copper indium telluride in I-42d, +0.75% (100) biaxial strain by PBE+D3(BJ) (remark: doubtful: so small a gap may close between the k-points) => computed E_gap 0.0 eV [measured: unstrained CuInTe2 (I-42d): band gap 1.06 eV]
ordered Hf0.5Ti0.5O2 in Cm, +2% (010) biaxial strain by LDA => computed E_gap 3.0 eV [measured: Hf0.5Ti0.5O2 (orthorhombic, Pbcn): optical gap 3.42 eV (film, annealed, indirect allowed transition, XPS Hf:Ti 0.38:0.62, optical absorption)]
ordered Ge0.9Si0.1 in I-4m2, [001]–[110] shear strain: +2.25% by HSE06 (remark: doubtful: the step to a band edge, which was taken from another method's bands, may not hold here) => computed E_gap 0.8 eV
ordered BeI1.25Br0.75 in P1, -1.5% (001) biaxial strain by PBE+D3(BJ) => computed E_gap 4.2 eV
niobium pentoxide in Cmmm by PBE0+D3(BJ) => computed E_gap 3.6 eV [measured: Nb2O5 (phase not stated): band gap 3.49 eV]
LaPb2TaO6 in C2/m by PBE => computed E_gap 1.9 eV
GaB5As6 in Pmm2, uniaxial [001] strain of -2% by HSE06@PBE => computed E_gap 0.9 eV
SnGeF8 in C2/m, +1% uniaxial strain along [010] by PBE0@PBE => computed E_gap 6.5 eV
SnZnO2 in P3m1 by HSE03 => computed E_gap 0.3 eV
ordered Ta0.5Nb0.5P2 in Cm by AM05 => computed E_gap 0.0 eV
CsGeClI2 in Pmmm by PBEsol => computed E_gap 1.8 eV
AgCu3Ni2Sn2 in Pmm2, +1.5% [100] uniaxial strain, lateral dimensions fixed by PBEsol => computed E_gap 0.0 eV
ScGaAlN3 in P3m1 by HSE06 => computed E_gap 2.6 eV
vanadium aluminum carbide MAX phase, uniaxial [0001] strain of +1% by r²SCAN => computed E_gap 0.0 eV [measured: unstrained V2AlC (MAX phase, P63/mmc): band gap 0 eV (a metal, no gap)]
Ag2Ga2SeS3 in Cm, P1 order with 67% unlike pairs by HSE06@PBE => computed E_gap 1.4 eV
CuGaW2O8 in P2 by PBE0 => computed E_gap 2.3 eV
Ba3SrBi2O9 in P-3m1 by PBE => computed E_gap 0.3 eV
LaScO3 in P3m1, on the lattice of LaYO3 by SCAN => computed E_gap 3.8 eV [measured: unstrained LaScO3 (Pnma): band gap 6.0 eV (onset of optical conductivity)]
In3Sb2As in P3m1, [0001]–[11-20] shear strain: +2.25% by B3LYP (remark: doubtful: the run may have ended in a false, metastable or unconverged electronic or spin state) => computed E_gap 0.5 eV
ordered LiTa0.5Nb0.5O3 in R3 by HSE06@PBE => computed E_gap 5.4 eV
GeSi2N4 in Cc, uniaxial [010] strain of -1.6% by HSE06@PBE => computed E_gap 4.8 eV
Si2N2O in Cmc21, +1.2% uniaxial strain along [010] by PBE0@PBE => computed E_gap 7.1 eV
ZrGe3O8 in P2/m by HSE03 => computed E_gap 2.7 eV
indium nitride, under biaxial strain of -3.6% in the (11-20) plane, other dimensions fixed by WC => computed E_gap 0.0 eV [measured: unstrained InN (P63mc): band gap 0.7 eV (300 K, direct)]
rock-salt thallium bromide, +2.4% [001] uniaxial strain, lateral dimensions fixed by GW (G0W0 from LDA) => computed E_gap 3.2 eV [measured: unstrained TlBr (CsCl structure, Pm-3m): band gap 2.66 eV (4.2 K, indirect, X6+ to R6-)]
WSTe in P-6m2 by PBEsol (remark: doubtful: the gap is so narrow that the bands may be crossed or inverted) => computed E_gap 0.1 eV
BaSrHfSnO6 in F-43m by HSE06@PBE => computed E_gap 5.9 eV
PaOBr3 in C2/m by r2SCAN+D3(BJ) => computed E_gap 2.1 eV
Ba3SnTi2O9 in P4/mmm by PBEsol+U => computed E_gap 2.1 eV
ordered BaZr0.5Ti0.5O3 in P4mm, relaxed from the Cm phase by HSE06 => computed E_gap 3.8 eV [measured: BaZr0.5Ti0.5O3 (alloy, Pm-3m): band gap 3.3 eV (diffuse reflectance)]
NaCl-type cupric oxide, at 12 gigapascals by PBEsol => computed E_gap 0.0 eV
CaSnSe2 in R-3m, +2.25% (11-20) biaxial strain by mBJ => computed E_gap 1.7 eV